According to PET-OMAD-S (machine-learned potential), ZrTa2C3 in P-3m1 (uniaxially strained by +2.4% along [0001]) (remark: without LO-TO splitting) has a highest Γ-point phonon frequency of 658 cm^-1.
At the PET-OMAD-S+D3(BJ) (machine-learned potential) level, ordered Hg0.5Cd0.5Se in P3m1 (remark: without LO-TO splitting) shows a highest Γ-point phonon frequency of 191 cm^-1.
According to r2SCAN, beta-LiAl in Fd-3m (remark: without LO-TO splitting) has a highest Γ-point phonon frequency of 368 cm^-1.
According to rigid-ion Morse (force field), CaSrZr2O6 in P4/mmm (remark: without LO-TO splitting) has a highest Γ-point phonon frequency of 950 cm^-1.
At the vdW-DF-C09 level, In2GaPAs2 in Imm2 (+1.5% biaxial strain in the (100) plane) (remark: without LO-TO splitting) shows a highest Γ-point phonon frequency of 310 cm^-1.
According to SevenNet-l3i5 (machine-learned potential), HfSiC2 in P6_3mc (remark: without LO-TO splitting) has a highest Γ-point phonon frequency of 852 cm^-1.
At the PBE level, Cu2O in Pn-3m (remark: without LO-TO splitting) shows a highest Γ-point phonon frequency of 609 cm^-1. Experimentally, it has a highest zone-centre phonon of 605 cm⁻¹ (cuprite, single crystal, infrared reflectance with Kramers-Kronig transformation).
According to PBE, ZnTe in F-43m (uniaxially strained by -1.6% along [001]) (remark: without LO-TO splitting) has a highest Γ-point phonon frequency of 171 cm^-1. As measured, unstrained ZnTe (zinc blende, F-43m) has a highest zone-centre phonon of 177 cm⁻¹ (single crystal, 300 K, off-resonance Raman).